First-principles data

| Crystal | Symmetry | System | Method | Remark | Result | measured |
|---|---|---|---|---|---|---|
| TiZrN₂ | No. 166 | +3% biaxial strain in (0001), no Poisson relaxation | DFT-PBEsol | - | mean NN distance 2.227 Å; distance from nitrogen to the closest atom in its first coordination shell 2.186 Å; longest N bond length in the first coordination shell 2.289 Å | - |
| TiBaO₃ | No. 221 | lattice fixed to that of BaTaO₃ | DFT-PBEsol | - | mean NN distance 2.205 Å; average distance from the Ti site to its 6 nearest neighbors 2.036 Å | - |
| AlSe | - | sheet | DFT-r2SCAN | - | cell length a 3.764 Å; cell parameter along the b axis 9.980 Å; mean NN distance 2.452 Å; distance between the outermost atomic planes 3.180 Å; distance from selenium to the closest atom in its first coordination shell 2.452 Å; longest Se bond length in the first coordination shell 2.479 Å | - |
| α-TiO | C2/m | - | DFT-PBEsol | - | electronic density of states near the Fermi level (within about 0.2 eV) 0.391 states/eV per atom | - |
| Ge2As2Te5 | P-3m1 | -0.5% uniaxial strain along [11-20] | rev-vdW-DF2 | - | mean ε_trans 0.155 % | - |
| Fe₂MgO₄ | No. 141 | - | rigid-ion Morse (force field) | doubtful | cell volume per atom 10.3 Å^3/atom | Fe2MgO4 (P4122): volume 9.98 Å³/atom (diffraction) |
| Sn₂GeTe₃ | No. 164 | uniaxial strain ∥ [1-100]: +0.8% | DFT-PBE | - | mean ε_trans -0.214 % | - |
| Sn₃Si₂ | No. 8 | biaxially strained by -3% in the (001) plane | DFT-r2SCAN | - | cell length a 13.84 Å; cell parameter along the b axis 4.197 Å; cell length c 10.61 Å; D_calc 4.998 g/cc; mean NN distance 2.500 Å; distance from tin to the closest atom in its first coordination shell 2.539 Å | - |